Q: What does TM give for Na substituting for Si in beta-MoSi2 in P6222 (1 in 18) (remark: doubtful: it includes the strain energy of another functional's geometry)?
A: The substitutional energy is 3.34 eV.

Task: estimate the hybrid DFT (HSE06) result for a neutral Co vacancy in Rh7Co in Fm-3m (32-atom cell) (remark: not the ground state).
Answer: density of electronic states g(E) within roughly 0.4 eV on either side of the Fermi level 0.799 states/eV per atom, spin polarization near E_F -7.95 % and largest local magnetic moment (spin contribution) 2.572 μB

Task: estimate the DFT (PBEsol) result for the Ir_Ta defect in D022 tantalum trialuminide (1 out of 9).
Answer: density of electronic states g(E) within roughly 0.4 eV on either side of the Fermi level 0.238 states/eV per atom

Task: estimate the DFT (r2SCAN) result for Pd2Au6Al in C2/m.
Answer: B_0 156 GPa

Q: What does DFT (PBEsol) give for the Sb_Ge defect (8-fold site) in Co7Ge3Si in P3m1, trigonal (with 16.7% antimony)?
A: The density of electronic states g(E) within roughly 0.4 eV on either side of the Fermi level is 1.161 states/eV per atom and the largest local magnetic moment (spin contribution) is 0.995 μB.

Q: What does rVV10 give for a sheet of USeO5 in P21/m (1 layer)?
A: The ionization potential is 7.40 eV.

Q: What does DFT (PBEsol) give for a (100) surface slab of RuIr2Co (t_film ≈ 8 Å, surface ∥ parent {110}_tet, Ni replacing the outermost Ru) (remark: doubtful)?
A: The magnetic moment is 0.03 μB/atom.

Q: What does OFR2 give for the Cd_Rh defect in CrRh3 in Pm-3m, cubic (1 out of 24)?
A: The density of electronic states g(E) within roughly 0.4 eV on either side of the Fermi level is 1.065 states/eV per atom, the spin polarization near E_F is 25.68 %, the net spin magnetization integrated over the cell is 13.23 μB and the largest local magnetic moment (spin contribution) is 2.510 μB.

Task: estimate the r2SCAN+D3(BJ) result for the Ru_Ta defect (site 2 of 2) in Bi4Ta2O11 in P-1, triclinic (1 out of 4).
Answer: calculated energy of the lowest unoccupied state relative to the highest occupied state 1.028 eV

Q: What does r2SCAN-L give for a neutral Ir vacancy (site 3 of 3) in Ir3NiSi2 in P-4m2 (24-atom cell, from the pure elements) (remark: doubtful: it includes the strain energy of another functional's geometry)?
A: The defect formation energy is 1.54 eV.

Q: What does PET-OMAD-S (machine-learned potential) give for NbWMo2 in Immm, orthorhombic?
A: The atomic volume is 15.9 A^3/atom.

Q: What does SG4 give for a (001) slab of PdAu2In6 in Immm, orthorhombic (20.6 Å thin film)?
A: The WF is 4.20 eV.

Task: estimate the DFT (r2SCAN) result for the (110) surface of B19 WIr in Pmma (10.5 Å film).
Answer: avg. NN distance r_NN 2.621 Å, vertical distance between the film's topmost and bottommost nuclei 9.151 Å and shortest nearest-neighbor distance 2.543 Å

Task: estimate the DFT (r2SCAN) result for the V_Sn (q = 0) defect in Ba2SnBi2 in P4/mbm, tetragonal (supercell size: 30 atoms).
Answer: average outward movement of the atoms coordinating the defect site -0.076 Å and maximum host-atom displacement 0.142 Å

Q: What does DFT (PBEsol) give for AgBi3Te4 in I4/mmm?
A: The formation enthalpy is -0.08 eV atom⁻¹.

Q: What does DFT (PBEsol) give for SnSi3C in R3m, rhombohedral?
A: The density of electronic states g(E) within roughly 0.4 eV on either side of the Fermi level is 0.178 states/eV per atom.

Task: estimate the r2SCAN+rVV10 result for Co8Ni2Pt in C2/m (remark: doubtful: it includes the strain energy of another functional's geometry).
Answer: energy of mixing ΔE_mix (reference states: Co8Ni3 and Co8Pt3, both in space group C2/m) 6.839 meV/atom

Task: estimate the rVV10 result for Mo substituting for W (next to 2 S and 4 Se) in W3ReSSe7 in P1 (1 in 6) (remark: doubtful: the cells may differ in a second way, such as a distortion that only some of them made, so their differences needn't come from the stated change).
Answer: density of electronic states g(E) within roughly 0.4 eV on either side of the Fermi level 0.207 states/eV per atom

Task: estimate the DFT-LDA result for the (10-10) surface of Sc2Se in P63/mmc (9.2 Å film).
Answer: density of electronic states g(E) within roughly 0.2 eV on either side of the Fermi level 1.134 states/eV per atom

Task: estimate the hybrid DFT (HSE06) result for a (110) slab of VSnS4 in Imma, orthorhombic (7.4 Å thin film) (remark: doubtful).
Answer: spin polarization near E_F 3.48 %

Experiment gives CeRuSn (C2/m) a = 11.565, b = 4.753, c = 10.23 Å (monoclinic, doubled CeCoAl-type superstructure, single crystal, 297 K, single-crystal X-ray diffraction, on the paper's own axes).
Q: What does DFT (r2SCAN) give for CeRuSn in C2/m, monoclinic?
A: The unit-cell parameter a is 11.83 Å, the cell length b is 4.827 Å, the length of lattice vector c is 5.002 Å, the ρ is 8.706 g cm⁻³, the avg. NN distance r_NN is 2.412 Å and the lattice angle β of the conventional cell is 106.0 degrees.

Q: What does HISS give for Ag2Cu2TiS4 in I-42m, tetragonal?
A: The calculated maximum gap around the Fermi energy is 2.789 eV and the calculated energy of the lowest unoccupied state relative to the highest occupied state is 2.789 eV.

Q: What does DFT (r2SCAN) give for Ta3Mo2Rh in P4/mmm, tetragonal?
A: The unit-cell parameter a is 3.221 Å and the length of lattice vector c is 9.530 Å.

Q: What does hybrid DFT (HSE06) give for Nb4Rh in R-3m, rhombohedral (remark: doubtful: it includes the strain energy of another functional's geometry)?
A: The formation enthalpy is -0.22 eV atom⁻¹.